Cr₃Fe₃GeAs₂ (P6̄2m, hexagonal); PBE; maximum local moment m_max: 2.51 μ_B; magnetic polarization J: 0.00 T; spin polarization ratio at the Fermi energy (absolute value): 0.0 %; FM stabilisation energy against the most favourable competing order: -59 meV per magnetic atom
Li3V2O5 (P-1); r²SCAN+U; maximum local moment m_max: 1.44 μ_B; magnetic polarization J: 0.00 T; FM stabilisation energy against the most favourable competing order: -21 meV per magnetic atom
Ni₃PtO₆ (R3, rhombohedral); r2SCAN; maximum local moment m_max: 1.58 μ_B; magnetic polarization J: 0.00 T; FM stabilisation energy against the most favourable competing order: -8 meV per magnetic atom
CrGe₂O₆ (Pmn2₁, orthorhombic); r²SCAN+U (remark: the magnetic order is undecided); maximum local moment m_max: 1.89 μ_B; magnetic polarization J: 0.28 T; spin polarization ratio at the Fermi energy (absolute value): 100 %; FM stabilisation energy against the most favourable competing order: 0.0 meV per magnetic atom
Ba₃Mn₃O₇ (C2/c, monoclinic); r2SCAN; maximum local moment m_max: 3.03 μ_B; magnetic polarization J: 0.00 T; FM stabilisation energy against the most favourable competing order: -83 meV per magnetic atom
GdN (Fm3̄m, cubic); r2SCAN; maximum local moment m_max: 6.93 μ_B; magnetic polarization J: 2.65 T; spin polarization ratio at the Fermi energy (absolute value): 100 %; FM stabilisation energy against the most favourable competing order: 10 meV per magnetic atom [observed: saturation moment per atom = 3.3 μB (0 K); GdN (Fm-3m): ordered moment = 7 μB (film, 79.4 nm, for Gd, SQUID saturation magnetisation)]
Lu₅MoBi₃ (P6₃/mcm, hexagonal); r2SCAN; maximum local moment m_max: 0.17 μ_B; magnetic polarization J: 0.04 T; spin polarization ratio at the Fermi energy (absolute value): 0.0 %; FM stabilisation energy against the most favourable competing order: 1 meV per magnetic atom
Na2FeTeO6 (R3); r²SCAN+U; maximum local moment m_max: 1.87 μ_B; magnetic polarization J: 0.20 T
FeGaF₆ (P2₁/c, monoclinic); r2SCAN; maximum local moment m_max: 4.00 μ_B; magnetic polarization J: 0.00 T; FM stabilisation energy against the most favourable competing order: -125 meV per magnetic atom
Li7Cr3O10 (Fddd); r2SCAN; maximum local moment m_max: 1.65 μ_B; magnetic polarization J: 0.35 T; FM stabilisation energy against the most favourable competing order: 4.8 meV per magnetic atom
URh₂As₂ (P4/nmm, tetragonal); r2SCAN; maximum local moment m_max: 2.56 μ_B; magnetic polarization J: 0.08 T; spin polarization ratio at the Fermi energy (absolute value): 15 %; FM stabilisation energy against the most favourable competing order: -61 meV per magnetic atom
AgNiF₃ (Pnma, orthorhombic); PBE; maximum local moment m_max: 1.58 μ_B; magnetic polarization J: 0.00 T; FM stabilisation energy against the most favourable competing order: -126 meV per magnetic atom
CuFeF6 (P-31c); r²SCAN+U; maximum local moment m_max: 4.01 μ_B; magnetic polarization J: 0.39 T; FM stabilisation energy against the most favourable competing order: -184 meV per magnetic atom
CaCo₂BeB₂ (Cmmm, orthorhombic); r2SCAN; maximum local moment m_max: 0.70 μ_B; magnetic polarization J: 0.00 T; spin polarization ratio at the Fermi energy (absolute value): 0.0 %; FM stabilisation energy against the most favourable competing order: -18.3 meV per magnetic atom
BaFe2(PO4)2 (P1); r²SCAN+U; maximum local moment m_max: 3.47 μ_B; magnetic polarization J: 0.00 T; FM stabilisation energy against the most favourable competing order: -8 meV per magnetic atom [observed: BaFe2(PO4)2 (R-3): ordered moment = 5 μB (for Fe, powder neutron diffraction)]
Li2ZnMnF6 (R-3); r²SCAN+U; maximum local moment m_max: 4.28 μ_B; magnetic polarization J: 0.00 T; FM stabilisation energy against the most favourable competing order: -1 meV per magnetic atom
Co₆RhPd (P6̄m2, hexagonal); r2SCAN; maximum local moment m_max: 2.04 μ_B; magnetic polarization J: 1.52 T; spin polarization ratio at the Fermi energy (absolute value): 69 %; FM stabilisation energy against the most favourable competing order: 68 meV per magnetic atom
Mn₇O₆F₂ (Cm, monoclinic); r²SCAN+U; maximum local moment m_max: 4.01 μ_B; magnetic polarization J: 0.27 T; FM stabilisation energy against the most favourable competing order: -118 meV per magnetic atom
Cs₂AuNb₂Cl₅ (I4/mmm, tetragonal); r²SCAN+rVV10; maximum local moment m_max: 1.13 μ_B; magnetic polarization J: 0.00 T; spin polarization ratio at the Fermi energy (absolute value): 0.0 %; FM stabilisation energy against the most favourable competing order: -47 meV per magnetic atom
Ti₂Zn (P6₃/mmc, hexagonal); PBEsol (remark: the magnetic order is undecided); maximum local moment m_max: 0.29 μ_B; magnetic polarization J: 0.00 T; spin polarization ratio at the Fermi energy (absolute value): 0.0 %; FM stabilisation energy against the most favourable competing order: -1 meV per magnetic atom
Tl₂CuCoCl₆ (Cmc2₁, orthorhombic); r²SCAN+U+rVV10; maximum local moment m_max: 2.59 μ_B; magnetic polarization J: 0.10 T; FM stabilisation energy against the most favourable competing order: 7 meV per magnetic atom
UPt₂Au₂ (I4/mmm, tetragonal); r2SCAN; maximum local moment m_max: 1.83 μ_B; magnetic polarization J: 0.00 T; spin polarization ratio at the Fermi energy (absolute value): 0.0 %; FM stabilisation energy against the most favourable competing order: -50 meV per magnetic atom
CrSb (P4/nmm); r2SCAN; maximum local moment m_max: 3.40 μ_B; magnetic polarization J: 0.00 T; spin polarization ratio at the Fermi energy (absolute value): 0.0 %; FM stabilisation energy against the most favourable competing order: -8 meV per magnetic atom [observed: CrSb (B8_1 (NiAs type), P63/mmc): ordered moment = 2.7 μB (for Cr, given as 2S, below Neel point, neutron diffraction)]
Y₃FeO₆ (Cmc2₁, orthorhombic); r2SCAN; maximum local moment m_max: 3.62 μ_B; magnetic polarization J: 0.44 T; FM stabilisation energy against the most favourable competing order: 1 meV per magnetic atom
GdReN₃ (P6₃/mmc, hexagonal); r2SCAN; maximum local moment m_max: 6.85 μ_B; magnetic polarization J: 0.00 T; spin polarization ratio at the Fermi energy (absolute value): 0.0 %; FM stabilisation energy against the most favourable competing order: -1 meV per magnetic atom
BaV₃S₆I₂ (P321, trigonal); r2SCAN (remark: the magnetic order is undecided); maximum local moment m_max: 0.92 μ_B; magnetic polarization J: 0.10 T; FM stabilisation energy against the most favourable competing order: 0.0 meV per magnetic atom
NiFeSe4 (P21/c); r²SCAN+rVV10; maximum local moment m_max: 1.14 μ_B; magnetic polarization J: 0.00 T; FM stabilisation energy against the most favourable competing order: -74 meV per magnetic atom
Cs₁₀Cu₉Br₆Cl₁₄ (P1̄, triclinic); r2SCAN (remark: the magnetic order is undecided); maximum local moment m_max: 0.32 μ_B; magnetic polarization J: 0.00 T; FM stabilisation energy against the most favourable competing order: -1 meV per magnetic atom
EuPt₂H₆ (P4/mmm, tetragonal); r2SCAN; maximum local moment m_max: 6.63 μ_B; magnetic polarization J: 0.00 T; spin polarization ratio at the Fermi energy (absolute value): 0.0 %; FM stabilisation energy against the most favourable competing order: -5 meV per magnetic atom
η-carbide-type Mo₃Fe₂GeN; LDA; maximum local moment m_max: 1.50 μ_B; magnetic polarization J: 0.00 T; spin polarization ratio at the Fermi energy (absolute value): 0.0 %; FM stabilisation energy against the most favourable competing order: -28 meV per magnetic atom
PbFeO₂F (P4mm, tetragonal); PBE; maximum local moment m_max: 3.44 μ_B; magnetic polarization J: 0.00 T; FM stabilisation energy against the most favourable competing order: -348 meV per magnetic atom
Ag₂MnI₄ (I4̄2m, tetragonal); r²SCAN+U; maximum local moment m_max: 4.54 μ_B; magnetic polarization J: 0.00 T; FM stabilisation energy against the most favourable competing order: -1 meV per magnetic atom